Simulation summary

formula	space group	system	theory	remark	result	measured
hexagonal TaVC2	P-6, hexagonal	-	MACE-MPA-0 (machine-learned potential)	-	lowest optical phonon at the zone centre (negative if imaginary) 91.10 cm⁻¹	-
PdPtSe2S2	-	2D sheet, +1.5% uniaxial strain along a shortest lattice vector	PET-OMAD-S+D3(BJ) (machine-learned potential)	-	lowest optical phonon at the zone centre (negative if imaginary) 95.16 cm⁻¹	-
wurtzite CdS	-	-1.2% biaxial strain in the (0001) plane	PBEsol	-	lowest optical phonon at the zone centre (negative if imaginary) 40.30 cm⁻¹	-
tetragonal MgPb	P4/mmm, tetragonal	+1.2% biaxial strain in the (001) plane	LDA	doubtful	lowest optical phonon at the zone centre (negative if imaginary) 162.5 cm⁻¹	-
hexagonal Cd2BiCl	P-6m2, hexagonal	-	PET-OMat-S (machine-learned potential)	-	lowest optical phonon at the zone centre (negative if imaginary) -34.40 cm⁻¹	-
W2CoAg	Pmmm	-	MACE-MPA-0 (machine-learned potential)	-	lowest optical phonon at the zone centre (negative if imaginary) 48.56 cm⁻¹	-
tetragonal RuRh4Al5	P4/m, tetragonal	-	PET-OMat-S (machine-learned potential)	-	lowest optical phonon at the zone centre (negative if imaginary) 129.2 cm⁻¹	-
monoclinic TiW	P21/m, monoclinic	-	PBEsol	-	lowest optical phonon at the zone centre (negative if imaginary) 130.6 cm⁻¹	-
trigonal ZnCd2S2Se	P3m1, trigonal	-	PBE	-	lowest optical phonon at the zone centre (negative if imaginary) 40.28 cm⁻¹	-
cubic CaH2	Fm-3m, cubic	at 4.5 GPa	PBEsol	-	lowest optical phonon at the zone centre (negative if imaginary) 783.5 cm⁻¹	-
1T-NbTe2	P-3m1	+1.5% biaxial strain in the (0001) plane	vdW-DF-C09	-	lowest optical phonon at the zone centre (negative if imaginary) 116.3 cm⁻¹	-
MgZnO2	P3m1	+2% biaxial strain in the (0001) plane, other dimensions held	PBE	-	lowest optical phonon at the zone centre (negative if imaginary) 135.1 cm⁻¹; mean electronic relative permittivity 3.849; long-wavelength refractive index (mean over directions) 1.962	-
orthorhombic CdHgPCl	Pmm2, orthorhombic	-2.4% biaxial strain in the (010) plane	PBE	-	lowest optical phonon at the zone centre (negative if imaginary) 51.05 cm⁻¹	-
trigonal Al2GaNP2	P3m1, trigonal	at 1.5 GPa	PBE	-	lowest optical phonon at the zone centre (negative if imaginary) 84.87 cm⁻¹	-
hexagonal CdTe	-	-	r2SCAN	-	lowest optical phonon at the zone centre (negative if imaginary) 28.34 cm⁻¹	-
monoclinic CoPt2NiSi4	Pm, monoclinic	-	MACE-MPA-0 (machine-learned potential)	-	lowest optical phonon at the zone centre (negative if imaginary) 87.68 cm⁻¹	-
trigonal Al2NP	P3m1, trigonal	at 5 GPa	LDA	-	lowest optical phonon at the zone centre (negative if imaginary) 140.8 cm⁻¹	-
cubic RuSi2	Fm-3m, cubic	-	SCAN	-	lowest optical phonon at the zone centre (negative if imaginary) 271.2 cm⁻¹	-
M-type LuTaO4	-	-	PBEsol	-	lowest optical phonon at the zone centre (negative if imaginary) 103.4 cm⁻¹; mean electronic relative permittivity 4.852; long-wavelength refractive index (mean over directions) 2.203	LuTaO4 (M'-type fergusonite, P2/a, P2/c): electronic permittivity 4.18 (ceramic, 300 K, infrared reflectivity fit)
tetragonal SrInVO4	I4mm, tetragonal	-	CHGNet 0.3.0 (machine-learned potential)	-	lowest optical phonon at the zone centre (negative if imaginary) -191.4 cm⁻¹	-
rhombohedral Cs4MnAs2Cl12	R-3m, rhombohedral	-	PBEsol	-	lowest optical phonon at the zone centre (negative if imaginary) 36.94 cm⁻¹	-
monoclinic InGa3Al2N6	Cm, monoclinic	-	PET-OMat-S (machine-learned potential)	-	lowest optical phonon at the zone centre (negative if imaginary) 99.09 cm⁻¹	-
InAlO3	P63/mmc	+1% uniaxial strain along [0001]	PET-OMat-S (machine-learned potential)	-	lowest optical phonon at the zone centre (negative if imaginary) 90.04 cm⁻¹	-
rock-salt AgBr	Fm-3m	-1% biaxial strain in the (111) plane	r2SCAN	-	lowest optical phonon at the zone centre (negative if imaginary) 82.63 cm⁻¹	-
tetragonal SiS2	P42/nmc, tetragonal	-	PET-MAD-S 1.6+D3(BJ) (machine-learned potential)	-	lowest optical phonon at the zone centre (negative if imaginary) 45.14 cm⁻¹	-
tetragonal ScGe2TaO6	P4/mmm, tetragonal	-	SevenNet-l3i5 (machine-learned potential)	-	lowest optical phonon at the zone centre (negative if imaginary) -306.1 cm⁻¹	-
TlGaTe2	I4/mcm	-	LDA	-	lowest optical phonon at the zone centre (negative if imaginary) 24.13 cm⁻¹	-
Cu3TaTe4	P-43m	-	PET-OMAD-S (machine-learned potential)	-	lowest optical phonon at the zone centre (negative if imaginary) 53.48 cm⁻¹	-
orthorhombic TiVGe4	F222, orthorhombic	-	PET-MAD-S 1.6 (machine-learned potential)	-	lowest optical phonon at the zone centre (negative if imaginary) 91.76 cm⁻¹	-
cubic LiCdAuSn	F-43m, cubic	-	PBEsol	-	lowest optical phonon at the zone centre (negative if imaginary) 88.59 cm⁻¹	-
MoTe2	-	2D sheet, +2.4% biaxial strain in its plane	LDA	-	lowest optical phonon at the zone centre (negative if imaginary) 118.3 cm⁻¹	-
monoclinic Fe3PdNi2	C2/m, monoclinic	-	EAM (force field)	-	lowest optical phonon at the zone centre (negative if imaginary) 86.32 cm⁻¹	-